Compound; Space group; Case; Functional; Remark; Result; experimental value
trigonal Nb4MoCN4; P3m1; -; PBEsol; -; "DOS near EF (about ±0.2 eV) 0.232 states/eV per atom; shear modulus (VRH average) 213.6 GPa; isotropic Young's modulus in the Voigt–Reuss–Hill (VRH) scheme 528.3 GPa; elastic constant C11 596.0 GPa; elastic constant C12 205.9 GPa; elastic constant C13 158.6 GPa"; -
V4WCr; P4/mmm; -; SevenNet-l3i5 (machine-learned potential); doubtful: the cell is unstable against strain in DFT; "elastic constant C44 48.20 GPa; Poisson's ratio (Voigt–Reuss–Hill average) 0.397; longitudinal sound velocity vl (polycrystalline) 5.853 km/s; transverse elastic wave velocity in the polycrystal 2.419 km/s; θD from elastic constants 343.0 K"; -
hexagonal dilithium peroxide; P-62m; +1% uniaxial strain along [1-100]; PBEsol0; -; calculated bandgap 4.79 eV; unstrained LiO (P63/mmc): optical gap = 3.0 eV (powder, 295 K, UV/Vis diffuse reflectance)
CdP2; Pna21; -; optB86b-vdW; doubtful: it includes the strain energy of another functional's geometry; heat of formation -0.09 eV/atom; -
CoNi3Si8; Pm-3m; -2.25% uniaxial strain along [110], other dimensions held; PBEsol; -; electrical resistivity at 300 K 8.1 μΩ cm; -
rhombohedral AlZnAsSe; R3m; -; PET-OMat-S (machine-learned potential); -; volume per atom 23.6 Å³ per atom; -
tetragonal SnAg2BeTe4; I-4; -; r2SCAN; -; average electron effective mass 0.23 m_0; -
Sr3TiSn2O9; P-3m1; -; rigid-ion Morse (force field); -; "elastic constant C44 88.64 GPa; max. Γ phonon freq. (computed cell) 850.4 cm⁻¹; Poisson's ratio (Voigt–Reuss–Hill average) 0.257; longitudinal sound velocity vl (polycrystalline) 6.916 km/s; transverse elastic wave velocity in the polycrystal 3.955 km/s; θD from elastic constants 556.7 K"; -
tetragonal SnCuPd2; I4/mmm; -4.5% biaxial strain in the (010) plane; HSE06; without LO-TO splitting; top zone-centre optical mode 213 cm⁻¹; -
LiLa2AuO2Te2; P-4m2; -0.75% biaxial strain in the (001) plane; HISS; -; volume per atom 21.5 Å³ per atom; -
orthorhombic AlGa2As3; Cmc2_1; -; r2SCAN; -; static dielectric constant 11.9; -
trigonal Al2Mg2S2Se3; P-3m1; -; PET-OMat-S+D3(BJ) (machine-learned potential); -; wavenumber of the lowest-lying optical phonon at the Brillouin zone centre (negative if imaginary) 38.99 cm⁻¹; -